DFT results

At the r2SCAN level, the La-In-Ga compound La<sub>2</sub>InGa<sub>2</sub> (No. 65) shows a total magnetic moment per atom of 0.0 μB per atom.
At the r2SCAN level, Ac1 Br1 O1 (No. 129) shows a total magnetic moment per atom of 0.0 μB per atom.
According to PBE, strontium thulium copper telluride (SrTmCuTe<sub>3</sub>) (No. 63) (remark: 4f moments left out) has a total magnetic moment per atom of 0.0 μB per atom.
At the r2SCAN+U level, strontium cobalt iron oxide (Sr<sub>2</sub>CoFeO<sub>6</sub>) (No. 139) shows a total magnetic moment per atom of 0.7 μB per atom. Experiment gives SrFe0.5Co0.5O3 (alloy, Pm-3m) a saturation moment per atom of 0.6 μB.